{"formula": "monoclinic lead diphosphate", "sg": "No. 14", "case": "ε_biax = +3% in the (001) plane", "xc": "PBE", "remark": "doubtful", "hole mass (harmonic mean over directions) [m_e]": 1.396}
{"formula": "monoclinic ordered W₀.₅Mo₀.₅S₂", "sg": "No. 8", "xc": "r2SCAN+D3(BJ)", "lattice constant a [Å]": 15.35, "lattice constant b [Å]": 3.171, "lattice constant c [Å]": 10.99, "density [g/cm³]": 6.314, "mean distance to the nearest neighbour [Å]": 2.400, "β of the conventional cell [°]": 126.6}
{"formula": "CoPd3Ge2Si2", "sg": "Pm", "xc": "PET-OMat-S (machine-learned potential)", "lowest optical phonon at the zone centre (negative if imaginary) [cm⁻¹]": 93.41}
{"formula": "hexagonal WReTe₄ (tungsten rhenium telluride)", "sg": "No. 187", "xc": "PBE", "density of states within about 0.2 eV of the Fermi level [states/eV per atom]": 0.428, "spin polarisation near the Fermi level [%]": 51.76, "largest spin moment on one atom [μB]": 0.813}
{"formula": "orthorhombic ordered Ca₀.₅Sr₀.₅HfO₃", "sg": "No. 25", "case": "lattice fixed to that of CaSrTi₂O₆", "xc": "PBE", "remark": "doubtful", "hole mass (harmonic mean over directions) [m_e]": 2.994}
{"formula": "α-NaVO3", "sg": "C2/c", "xc": "HSE06", "theoretical band gap [eV]": 4.81, "measured": "band gap 3.1 eV (powder, 295 K, diffuse reflectance)"}
{"formula": "hexagonal trilithium bismuthide", "sg": "No. 194", "case": "uniaxially strained by +0.8% along [112̄0]", "xc": "PBEsol", "lattice constant c [Å]": 8.426, "density [g/cm³]": 4.621, "mean distance to the nearest neighbour [Å]": 2.738, "shortest distance from Li to its first shell of neighbours [Å]": 2.738, "longest distance from Li to its first shell of neighbours [Å]": 3.122, "mean transverse strain [%]": -0.090, "measured": "unstrained Li3Bi (Fm-3m): density 5.03 g/cm³ (X-ray density)"}
{"formula": "cubic BaSrTiPbO₆", "sg": "No. 216", "xc": "PBE", "remark": "doubtful: it includes the strain energy of another functional's geometry", "formation energy [eV/atom]": -2.36}
{"formula": "tetragonal Na₂TaBiO₆ (sodium tantalum bismuth oxide)", "sg": "No. 123", "case": "uniaxially strained by -1% along [100]", "xc": "PBEsol", "energy relative to the unstrained cell [meV/atom]": 1.308, "uniaxial stress, positive in tension [GPa]": -3.467}
{"formula": "vacancy-ordered double perovskite Rb2TeCl6", "sg": "Fm-3m", "case": "-2.4% biaxial strain in the (001) plane", "xc": "PBE", "theoretical band gap [eV]": 2.57, "measured": "unstrained Rb2TeCl6 (Fm-3m): optical gap 2.38 eV (300 K, diffuse reflectance)"}
{"formula": "NaLiIr2O4", "sg": "P2/m", "case": "-2.4% biaxial strain in the (010) plane", "xc": "PBE", "volume [Å³/atom]": 10.5}
{"formula": "tetragonal ordered RbCl₀.₈I₀.₂", "sg": "No. 123", "case": "at a pressure of 1.5 GPa", "xc": "HSE06@PBE", "theoretical band gap [eV]": 5.08}
{"formula": "orthorhombic ordered In₀.₅Al₀.₅As", "sg": "No. 38", "xc": "PBEsol", "density of states within about 0.2 eV of the Fermi level [states/eV per atom]": 0.514, "mean Fermi velocity [10⁵ m/s]": 6.450}
{"formula": "monoclinic WTi₃O₈ (tungsten titanium oxide)", "sg": "No. 12", "xc": "AM05+U", "magnetic moment [μB/atom]": 0.13}
{"formula": "hexagonal Co₃Au₃Sn₂ intermetallic", "sg": "No. 187", "xc": "PET-OMat-S (machine-learned potential)", "remark": "without LO-TO splitting", "highest zone-center phonon [cm-1]": 215}
{"formula": "NaBi", "sg": "P4/mmm", "xc": "r2SCAN", "volume [Å³/atom]": 28.3}
{"formula": "C", "case": "sheet", "xc": "PBEsol", "mean in-plane Young's modulus of the sheet [N/m]": 344.3}
{"formula": "hexagonal BiGaO₃ (bismuth gallium oxide)", "sg": "No. 194", "xc": "vdW-DF2", "elastic constant C13 [GPa]": 107.7, "elastic constant C33 [GPa]": 166.6, "elastic constant C44 [GPa]": 74.09, "Poisson's ratio (Hill average)": 0.357, "longitudinal speed of sound in a polycrystal [km/s]": 4.804, "transverse speed of sound in a polycrystal [km/s]": 2.264}
{"formula": "cubic Sr₂ZrPbO₆ (strontium zirconium lead oxide)", "sg": "No. 225", "xc": "r2SCAN", "remark": "without LO-TO splitting", "highest zone-center phonon [cm-1]": 809}
{"formula": "tetragonal PtNiCu₆ intermetallic", "sg": "No. 123", "xc": "EAM (force field)", "remark": "without LO-TO splitting", "highest zone-center phonon [cm-1]": 287}
{"formula": "PtCoNi6", "sg": "P4/mmm", "xc": "PBE", "density of states within about 0.2 eV of the Fermi level [states/eV per atom]": 1.404, "spin polarisation near the Fermi level [%]": -72.03, "largest spin moment on one atom [μB]": 1.798}
{"formula": "triclinic FeC₂N₂S₂", "sg": "No. 2", "case": "(001) in-plane biaxial strain of +1.6%, no out-of-plane cell relaxation", "xc": "rVV10", "magnetic moment [μB/atom]": 0.00}
{"formula": "monoclinic HfNb₃Si₄ (hafnium niobium silicide)", "sg": "No. 6", "xc": "PBEsol", "density [g/cm³]": 7.603, "mean distance to the nearest neighbour [Å]": 2.513, "lattice constant a [Å]": 5.064, "lattice constant b [Å]": 3.738, "lattice constant c [Å]": 6.573, "β of the conventional cell [°]": 90.54}
{"formula": "perovskite lanthanum titanium trioxide", "sg": "No. 62", "case": "ε_biax = +0.75% in the (001) plane", "xc": "PBEsol", "remark": "doubtful: the average over energy may be far from the value at the Fermi level itself, and can even change the other way", "density of states within about 0.4 eV of the Fermi level [states/eV per atom]": 0.433}
{"formula": "Ga3PAsSb", "sg": "Cm", "xc": "LDA", "theoretical band gap [eV]": 0.27}
{"formula": "monoclinic HfO2", "sg": "P21/c", "case": "+2% uniaxial strain along [010], other dimensions held", "xc": "PBE", "remark": "doubtful", "longest distance from O to its first shell of neighbours [Å]": 2.305}
{"formula": "CaAl2Ge2", "sg": "P-3m1", "case": "+0.8% uniaxial strain along [0001]", "xc": "PBE", "volume [Å³/atom]": 22.0, "measured": "unstrained CaAl2Ge2 (P-3m1): volume 21.68 Å³/atom (293 K, diffraction)"}
{"formula": "rock-salt thorium nitride", "sg": "No. 225", "xc": "r2SCAN", "remark": "without LO-TO splitting", "highest zone-center phonon [cm-1]": 357}
{"formula": "orthorhombic WMo₆ intermetallic", "sg": "No. 69", "xc": "PET-MAD-S 1.6 (machine-learned potential)", "bulk modulus [GPa]": 182}
{"formula": "wurtzite InAs", "sg": "P63mc", "case": "on the lattice of InP", "xc": "PBE0", "theoretical smallest direct gap [eV]": 1.265, "measured": "InAs (wurtzite, P63mc): band gap 0.44 eV (nanostructure, 300 K, polarized photocurrent spectroscopy)"}
{"formula": "trigonal ordered Hg₀.₅Zn₀.₅S", "sg": "No. 156", "case": "at a pressure of 1 GPa", "xc": "PBEsol", "electron effective mass [m_e]": 0.07}
{"formula": "orthorhombic Pb₂HfSnO₆ (lead hafnium tin oxide)", "sg": "No. 25", "case": "uniaxially strained by -0.8% along [100]", "xc": "HSE06@PBE", "theoretical smallest direct gap [eV]": 3.767}